Simulation summary

compound; space group; case; theory; calculated electronic band gap [eV]; experiment
Sc6RuGe2; P-62m; (10-10) surface, 12.5 Å film; hybrid DFT (HSE06); 0.00; -
MgTaIrZn; F-43m, cubic; (110) facet, thickness t = 17.7 Å; r2SCAN+SOC; 0.00; -
Fe2Zr3Si4; C2/m, monoclinic; (010) facet, thickness t = 3.9 Å; hybrid DFT (HSE06); 0.00; -
Ti6C2N; P4_2/mnm, tetragonal; (100) facet, thickness t = 7.4 Å; HISS; 0.00; -
CaAuIn2; Cmcm; (110) surface, 8.4 Å film; hybrid DFT (HSE06); 0.00; bulk CaAuIn2 (Cmcm): band gap 0 eV (metallic, no gap)
rutile VO2; P42/mnm; (110) surface, 6.4 Å film; DFT (PBEsol); 0.00; bulk VO2 (monoclinic, P21/c): band gap 0.7 eV (low-temperature semiconducting phase)
Ni5Si; Cmmm, orthorhombic; -; hybrid DFT (HSE06); 0.00; -
W2Mo3S6Se4; Cm, monoclinic; two-dimensional (2D) nanosheet, 2-layer stack; rVV10; 1.14; -